Computed values

At the GGA-PBE level, Sn2KCl5 [I4/mcm] (under 1 GPa pressure) shows an a-axis length of 7.964 Å, a c-axis length of 13.91 Å, a D_calc of 3.416 g/cm3, an average nearest-neighbour interatomic distance of 2.768 Å, a shortest K–X distance (X in the first shell) of 3.373 Å and a longest K bond length in the first coordination shell of 3.478 Å.
At the PBE+U level, Fe4DyBaO7 [P21] shows an a-axis length of 6.355 Å, a length of lattice vector b of 9.240 Å, a c-axis length of 6.378 Å and an interaxial angle β in the conventional cell of 91.30 degrees.
At the GGA-PBEsol level, ordered Sn1.5Ge1.5N4 [R-3m] ((0001) biaxial strain, ε = +1.5%) shows an a-axis length of 6.189 Å, a c-axis length of 15.02 Å, a D_calc of 6.859 g/cm3, an average nearest-neighbour interatomic distance of 2.055 Å, a shortest Ge–X distance (X in the first shell) of 2.034 Å and a longest Ge bond length in the first coordination shell of 2.079 Å.
According to GGA-PBEsol, Cu2Co [P-3m1] (under 4 GPa pressure) has an a-axis length of 2.462 Å, a c-axis length of 6.145 Å, a D_calc of 9.577 g/cm3, an average nearest-neighbour interatomic distance of 2.462 Å and an average nearest-neighbor distance at the 3-coordinate Cu site of 2.462 Å.
According to GGA-PBEsol, AuPdSn2 [P-31m] (at 6 GPa) has an a-axis length of 7.084 Å, a c-axis length of 5.506 Å, a D_calc of 11.26 g/cm3, an average nearest-neighbour interatomic distance of 2.726 Å, a shortest Au–X distance (X in the first shell) of 2.723 Å and a longest Au bond length in the first coordination shell of 2.753 Å.
At the r²SCAN level, WMo3N4 [C2/m] (+2.4% biaxial strain in the (100) plane) shows an a-axis length of 12.30 Å, a length of lattice vector b of 2.921 Å, a c-axis length of 5.069 Å, a D_calc of 10.54 g/cm3, an average nearest-neighbour interatomic distance of 2.171 Å and a shortest Mo–X distance (X in the first shell) of 2.154 Å.
According to GGA-PBE, H2HfWO6 [R-3] has an a-axis length of 4.693 Å, a c-axis length of 14.52 Å, a D_calc of 8.278 g/cm3 and an average nearest-neighbour interatomic distance of 1.575 Å.
According to GGA-PBE, Cu4Ni2Co [Imm2] (+2.25% uniaxial strain parallel to [010]) has an a-axis length of 2.485 Å, a length of lattice vector b of 3.718 Å, a c-axis length of 17.51 Å, a D_calc of 8.839 g/cm3, an average nearest-neighbour interatomic distance of 2.463 Å and a shortest Co–X distance (X in the first shell) of 2.449 Å.
According to GGA-PBEsol, ScInAg2O4 [P-3m1] ((0001) biaxial strain, ε = -1%) has an a-axis length of 3.198 Å, a c-axis length of 12.50 Å, a D_calc of 6.592 g/cm3, an average nearest-neighbour interatomic distance of 2.078 Å, a shortest Ag–X distance (X in the first shell) of 2.055 Å and a longest Ag bond length in the first coordination shell of 2.070 Å.
At the GGA-PBEsol level, NiTeSe [P3m1] (-1% uniaxial strain parallel to [0001]) shows an a-axis length of 3.703 Å, a c-axis length of 4.856 Å, a D_calc of 7.637 g/cm3, an average nearest-neighbour interatomic distance of 2.457 Å, a shortest Se–X distance (X in the first shell) of 2.422 Å and a longest Se bond length in the first coordination shell of 2.422 Å. As measured, unstrained NiTeSe (kitkaite, P-3m1) has a density of 7.19 g/cm³ (calculated from cell).
At the GGA-PBE level, MgCaSi [Pnma] (+2.4% uniaxial strain parallel to [001]) shows an a-axis length of 7.446 Å, a length of lattice vector b of 4.408 Å, a c-axis length of 8.494 Å, a D_calc of 2.203 g/cm3, an average nearest-neighbour interatomic distance of 2.879 Å and a shortest Si–X distance (X in the first shell) of 2.756 Å. In the lab, MgCaSi (Pnma) shows a = 7.476, b = 4.426, c = 8.301 Å (powder XRD, on the paper's own axes).
According to GGA-PBE, Nb2AsP [Cm] (+1% uniaxial strain along [100]) has an a-axis length of 12.19 Å, a length of lattice vector b of 3.389 Å, a c-axis length of 6.829 Å, a D_calc of 7.159 g/cm3, an average nearest-neighbour interatomic distance of 2.564 Å and a shortest Nb–X distance (X in the first shell) of 2.534 Å.
According to GGA-PBE, a sheet of CdNiTiTe4 has an a-axis length of 3.817 Å, an average nearest-neighbour interatomic distance of 2.755 Å, a height difference Δz between the highest and lowest atoms of 10.74 Å, a shortest Ti–X distance (X in the first shell) of 2.757 Å and a longest Ti bond length in the first coordination shell of 2.885 Å.
According to PBE+D3(BJ), CdGeS2 [I4/mcm] (+2.25% uniaxial strain parallel to [001]) has an a-axis length of 8.238 Å, a c-axis length of 5.966 Å, a D_calc of 4.087 g/cm3, an average nearest-neighbour interatomic distance of 2.464 Å, a shortest Cd–X distance (X in the first shell) of 2.983 Å and a longest Cd bond length in the first coordination shell of 2.983 Å.
According to GGA-PBEsol, Pb3ZrHfSnO9 [Pm] (-0.5% uniaxial strain along [100]) has an a-axis length of 5.883 Å, a length of lattice vector b of 4.114 Å, a c-axis length of 9.205 Å, a D_calc of 9.074 g/cm3, an average nearest-neighbour interatomic distance of 2.100 Å and a shortest Hf–X distance (X in the first shell) of 1.990 Å.
At the PBE+U level, FeAlBO4 [Pnma] shows an a-axis length of 10.28 Å, a length of lattice vector b of 5.795 Å and a c-axis length of 4.369 Å.